PBE run on orthorhombic FePtNi6 (Cmcm) (remark: doubtful: it includes the strain energy of another functional's geometry) finished: E_form = -0.06 eV/atom
PBE+U run on orthorhombic Eu2Mn2RuGe5 (Ibam) finished: V/N = 19.0 Å^3/atom
PBEsol+D3(BJ) run on trigonal MgAl2SiO6 (P-3m1), +3% biaxial strain in the (0001) plane finished: computed energy gap = 0.77 eV
r²SCAN run on trigonal In2GaAs3 (P3m1) finished: V/N = 26.6 Å^3/atom
r²SCAN run on trigonal GaIn2As2Sb (P3m1) finished: softest optical mode frequency at q = 0 (negative if unstable) = 34.55 1/cm
r²SCAN run on monoclinic ordered GeSe0.5Te0.5 (Cm), Cm order with 56% unlike pairs finished: E_form = -0.09 eV/atom
PBE run on cubic VCo2Pb (Fm-3m) finished: electronic density of states near the Fermi level (within about 0.2 eV) = 1.001 states/eV per atom, mean Fermi speed = 1.451 10⁵ m/s, spin polarisation near the Fermi level = 88.21 %, highest spin moment of any atom = 1.025 μB
PBE run on trigonal ordered Zr0.5Ti0.5 (P-3m1) finished: V/N = 20.4 Å^3/atom
LDA run on hexagonal B2NP (P-6m2) finished: softest optical mode frequency at q = 0 (negative if unstable) = -219.3 1/cm
PBE run on hexagonal Zr3RhCo2Tl3 (P-62c) finished: net spin moment = 0.00 μB/atom
PBEsol run on tetragonal Ag3Cl2F (I4/mmm) finished: V/N = 18.4 Å^3/atom
GFN1-xTB (tight binding) run on graphite (C) (P63/mmc), +2% biaxial strain in the (0001) plane finished: V/N = 8.8 Å^3/atom [experiment: unstrained C (P63/mmc): volume = 8.82 Å³/atom (diffraction)]
PBE+D3(BJ) run on hexagonal MoNbS4 (P-6m2) finished: E_form = -1.07 eV/atom
PBEsol run on hexagonal K5AgS3 (P-62m) finished: V/N = 32.0 Å^3/atom
PBEsol run on orthorhombic ordered W0.5Mo0.5O3 (Pmm2) finished: E_form = -2.10 eV/atom
r2SCAN+rVV10 run on trigonal VSn2S5Se (P3m1), -2.4% uniaxial strain along [1-100] finished: computed energy gap = 0.00 eV
PBE run on rhombohedral TlSbO3 (R-3) finished: density = 5.925 g cm⁻³, nearest-neighbor distance averaged over all atoms = 2.137 Å, a-axis lattice constant = 5.409 Å, mean bond length between the Tl site and its 3 nearest neighbours = 2.571 Å [experiment: a = 5.315, c = 21.514 Å (powder, X-ray diffraction)]
PBE run on tetragonal V3Nb2C5 (I4/mmm) finished: E_form = -0.48 eV/atom
PBE run on tetragonal Fe2Co3Au3 (P-4m2), on the lattice of Fe2Co3Cu3 finished: highest spin moment of any atom = 2.673 μB
PBE+U run on GdPdGa (Pbcm) finished: a-axis lattice constant = 5.487 Å, lattice constant b = 7.955 Å, cell parameter along the c axis = 5.639 Å
PBE run on rhombohedral K2WBr3I3 (R3m) finished: electronic density of states near the Fermi level (within about 0.2 eV) = 1.191 states/eV per atom
PBEsol run on marcasite-type FeSe2 (Pnnm) (remark: without LO-TO splitting) finished: highest-frequency Γ mode without LO–TO splitting = 327 1/cm
MACE-MPA-0 (machine-learned potential) run on rhombohedral ScAlO3 (R3c) finished: Voigt–Reuss–Hill shear modulus = 102.8 GPa, Young's modulus E in the Hill approximation = 259.0 GPa, single-crystal elastic constant C11 = 367.7 GPa, single-crystal elastic constant C12 = 159.9 GPa, single-crystal elastic constant C13 = 91.54 GPa, single-crystal elastic constant C33 = 249.1 GPa [experiment: ScAlO3 (perovskite, Pnma): shear modulus = 140 GPa (isotropic aggregate value)]
PBEsol run on Cd3SeTe2 (P3m1) finished: density = 5.778 g cm⁻³, nearest-neighbor distance averaged over all atoms = 2.723 Å, a-axis lattice constant = 4.500 Å, cell parameter along the c axis = 11.00 Å, mean bond length between the Cd site and its 4 nearest neighbours = 2.756 Å